First-principles data

Task: estimate the r²SCAN+rVV10 result for Ga₂Sr₃N₄ (Pnna).
Answer: density 5.30 g/cm³, energy above competing phases -13 meV/atom and cohesive energy 4.31 eV/atom
In the lab, it shows a density of 5.204 g/cm³ (orthorhombic, X-ray density).

Task: estimate the the study of adsorption in HSE06+D4 (starting from r²SCAN's structures) result for CaFe2O4-type La₂BaO₄ (010).
Answer: adsorption energy of F by HSE06+D4 -0.33 eV

Q: What does hybrid DFT (HSE06) give for clinopyroxene MgGeO₃ (C2/c)?
A: The net moment is 0.0 μB/atom.

Q: What does the study of doping limits (r²SCAN, against HSE06's band edges) give for 2-MnP₄?
A: The n-type doping limit below the conduction-band bottom is -0.48 eV and the p-type doping limit above the valence-band top is -0.88 eV.

Task: estimate the r²SCAN+rVV10 result for DyNd₆Se₈ (Fm3̄m).
Answer: shear modulus 39 GPa and Young's modulus 99 GPa

Q: What does DFT (r2SCAN) give for MnCa₁₆Si₇O₃₂ (001) (P1)?
A: The surface energy is 1.0 J/m2.

Task: estimate the the study of adsorption in HSE06 (starting from r²SCAN's structures) result for Ni₂Ge₃O₈ (100) (C2/m).
Answer: adsorption energy of CO by HSE06 -0.44 eV

Task: estimate the DFT (r2SCAN) result for rock-salt TiC (Fm3̄m).
Answer: density 4.91 g/cm³, cohesive energy 7.12 eV/atom and states at Fermi level 0.123 per eV per atom
Experiment gives it a density of 4.92 g/cm³ (cubic, theoretical) and a cohesive energy of 7.3 eV per atom (rock salt).

Task: estimate the hybrid DFT (HSE06) result for HfZrO4 (P-4m2).
Answer: calculated least direct gap 6.04 eV

Q: What does DFT (r2SCAN) give for interstitial Mg in Zr4N5 (C2/m) (remark: with one Zr atom pushed out of its site, with the framework broken)?
A: The binding energy of one added Mg atom is 0.97 eV.

Task: estimate the DFT (r2SCAN) result for BaMg2Au3 (Cmcm).
Answer: shear modulus 18 GPa and Young's modulus 48 GPa

Q: What does DFT (r2SCAN) give for OsRuZr₂ (211) (Fm3̄m)?
A: The work function is 3.4 eV.

Task: estimate the DFT (r2SCAN) result for Bi4Nb2O11 (P-1).
Answer: elongation of the equilibrium shape 1.04, flatness of the equilibrium shape 1.39, share of the equilibrium shape on its main form of face 32 %, mean surface energy of the equilibrium shape 0.491 J/m², formation energy of a 5 nm particle -1.947 eV per atom and sphericity of the equilibrium shape 0.86

Q: What does RPBE give for GaZn₃Ti₄ (001) (Pmmm)?
A: The adsorption energy of H by RPBE is -0.52 eV, the adsorption energy of OH by RPBE is -1.342 eV and the adsorption energy of H less that of OH by RPBE is 0.82 eV.

Q: What does DFT (r2SCAN) give for In₄Pt₄Sr₃ (110) (Immm)?
A: The work function is 2.8 eV.

Q: What does r²SCAN+rVV10 give for the (21-31) surface of Mg2Ni3Si (R-3m) (no spin)?
A: The surface energy is 2.2 J/m2.

Task: estimate the hybrid DFT (HSE06) result for TbCoO3 (Pnma) (remark: 4f levels left out).
Answer: calculated band gap 3.1 eV

Task: estimate the hybrid DFT (HSE06) result for Bi₂La₄O₉ (P1).
Answer: calculated least direct gap 3.83 eV and calculated band gap with spin-orbit coupling 3.47 eV

Q: What does band alignment in G0W0 (on r²SCAN's bands) give for SnNa₃F₇ (121) (Imma) (remark: about 0.3 eV more on a face of like energy)?
A: The ionisation energy by G0W0 at the most stable face is 11.81 eV and the electron affinity by G0W0 is 1.44 eV.

Task: estimate the r²SCAN+U result for CrBiCaO₅ (Pbca).
Answer: energy of formation -2.2 eV/atom

Q: What does DFT (r2SCAN) give for Ga₄SiC₄ (P6₃mc)?
A: The shear modulus is 121 GPa and the Young's modulus is 289 GPa.

Q: What does r²SCAN+rVV10 give for ZnBa₂S₃ (Pnma)?
A: The volume is 26 Å³/atom.
In the lab, it shows a volume of 26.74 Å³/atom (diffraction).

Q: What does DFT (r2SCAN) give for InTi4N3 (P63/mmc)?
A: The density is 6.12 g/cm³, the energy above competing phases is -13 meV/atom, the cohesive energy is 6.02 eV/atom and the states at Fermi level is 0.23 per eV per atom.

Q: What does r²SCAN+U give for MoW₈Al₇O₃₂ (Cm)?
A: The volume is 10 Å³/atom.